Formula & Space group & System & Theory & Remark & Result & experiment \\
\hline
Mg2SnBr6 & - & sheet, -1.6% biaxial strain in its plane & PBEsol & - & mean nearest-neighbour distance 2.695 Å; thickness excluding van der Waals radii 3.368 Å; min. Sn–1NN distance 2.940 Å; maximum distance from Sn to its first-shell neighbors 2.940 Å & - \\
Na2CoGaO4 & C2/m & +2.4% uniaxial strain along [010], other dimensions held & HSE03 & - & calculated minimum vertical band gap 4.119 eV & - \\
trigonal BaAlGeH & P3m1 & - & PBEsol & - & volume 21 Å³/atom & volume 21.32 Å³/atom (300 K, diffraction) \\
trigonal VMoN$_{2}$ & P$\bar{3}$m1 & biaxial ε$_{∥}$ = +1.5%, (0001) plane & CHGNet 0.3.0 (machine-learned potential) & without LO-TO splitting & maximum zone-center phonon frequency (no LO-TO splitting) 522 1/cm & - \\
rocksalt BaSe & - & - & r2SCAN & - & volumetric mass density 4.854 g/cc; mean nearest-neighbour distance 3.332 Å; lattice parameter along the a axis 6.664 Å; average distance from the Se site to its 6 nearest neighbors 3.332 Å & density 5.02 g/cm³ (cubic, 298 K), a = 6.6 Å \\
Ge3Si5 & P3m1 & - & PBE0 & doubtful: the step to a band edge, which was taken from another method's bands, may not hold here & calculated band gap 1.4 eV & - \\
AgCu2Ni & F-43m & on the lattice of AgCu2Al & LDA (VWN) & - & N(E) within ~0.2 eV of E$_{F}$ 0.496 states/eV per atom; average Fermi velocity 5.355 10⁵ m/s; maximum site-projected spin moment 0.000 μ_B & - \\
rhombohedral Hf$_{2}$GeSiO$_{8}$ & R3m & - & MACE-MPA-0+D3(BJ) (machine-learned potential) & - & volume 24 Å³/atom & - \\
Ga5ScN6 & R3 & - & LDA & - & directional harmonic mean hole mass ⟨1/m$_{h}$*⟩⁻¹ 0.551 m_e & - \\
tetragonal Th$_{2}$Si & I4/mcm & - & WC & - & N(E) within ~0.2 eV of E$_{F}$ 0.732 states/eV per atom & - \\
Ga$_{6}$TeSe$_{2}$S$_{3}$ & - & nanosheet, -0.8% uniaxial strain along the shortest lattice vector & optB88-vdW & doubtful & IP 6.0 eV & - \\
tetragonal MnRuSn$_{4}$ & I422 & - & PBE & - & volumetric mass density 8.682 g/cc; mean nearest-neighbour distance 2.808 Å; lattice parameter along the a axis 6.633 Å; lattice parameter c 5.484 Å; average distance from the Ru site to its 10 nearest neighbors 2.821 Å & - \\